Simulation summary

Crystal & Space group & System & Theory & Remark & Result & measured \\
\hline
1T-tantalum(IV) sulfide & #164 & free-standing 2D crystal, 2 layers & r²SCAN+D3(BJ) & - & electron work function 5.12 eV & TaS2 (P-3m1): work function 5.2 eV \\
Zr$_{4}$PtGa & #124 & (1 0 1) slab, 8.4 Å film & DFT (r2SCAN) & - & average nearest-neighbour interatomic distance 2.747 Å; slab thickness between the outermost nuclei 6.807 Å; minimum distance between any two atoms 2.617 Å & - \\
Bi2Sb4S4Te5 & Cm & sheet, 2 layers & PBEsol+D3 & - & electron affinity (EA) 4.59 eV & - \\
AgSbHF$_{5}$ & #107 & - & hybrid DFT (HSE06) & doubtful: it includes the strain energy of another functional's geometry & alloy formation enthalpy from the Fm$\bar{3}$m parent compounds AgSbF$_{6}$ and AgSbH$_{6}$ -33.38 meV atom⁻¹ & - \\
CoNi5 & P4/mmm & (101) surface, 11.9 Å film & hybrid DFT (HSE06) & doubtful: the cells may be in different spin or electronic states, so their differences needn't come from the stated change & electronic density of states near the Fermi level (within about 0.2 eV) 0.273 states/eV per atom; spin polarization near E$_{F}$ -19.08 %; maximum spin magnetic moment on a single atom 2.160 μB & - \\
RaF$_{2}$ (radium fluoride) & #225 & - & hybrid DFT (HSE06) & - & G$_{VRH}$ 22.57 GPa; modulus of elasticity (Hill average) 59.23 GPa; stiffness matrix element C11 81.57 GPa; stiffness matrix element C12 37.97 GPa; stiffness matrix element C44 23.10 GPa; Poisson's ratio (Voigt–Reuss–Hill average) 0.312 & - \\
NaAg$_{2}$PS$_{4}$ & #121 & - & DFT (r2SCAN) & - & m$_{e}$* 0.27 m_0 & - \\
Cd$_{4}$HgTe$_{5}$ & #8 & neutral tellurium vacancy (site 4 of 5), 30-atom cell, from the pure elements & DFT (LDA) & doubtful: it includes the strain energy of another functional's geometry & ΔE$_{f}$ 2.35 eV & - \\
Co$_{2}$AsTe$_{2}$ & #194 & free-standing 2D crystal, 3 layers & DFT (LDA) & - & electron work function 4.84 eV & - \\
HfCuZn & #187 & (11$\bar{2}$0) slab, 10.7 Å film & DFT (r2SCAN) & - & electron work function 4.47 eV & - \\
Hf$_{2}$Te$_{3}$ & #11 & - & PET-OMAD-S (machine-learned potential) & - & cell volume per atom 26.5 A^3/atom & - \\
Ca3MgS4 & Cmmm & - & DFT (r2SCAN) & - & cell volume per atom 21.8 A^3/atom & - \\